First-principles data

formula, space group, case, method, result, experimental value
VSnS2Se2, "P3m1, trigonal", -, PBE+D3(BJ), formation energy -0.5 eV/atom, -
Ta2O5, "Pmmn, orthorhombic", -, PBEsol, atomic volume 14 Å³ per atom, Ta2O5 (Pmmm): volume 12.73 Å³/atom (diffraction)
GeSc2Se4, -, "nanosheet, -1.5% biaxial strain in its plane", HSE06, calculated lowest direct band-gap energy E_dir 1.382 eV, -
scheelite-type SrMoO4, -, +1% uniaxial strain along [001], PET-MAD-S 1.6 (machine-learned potential), strain-induced change in total energy 0.328 meV atom⁻¹; uniaxial tensile stress (negative in compression) 0.766 GPa, -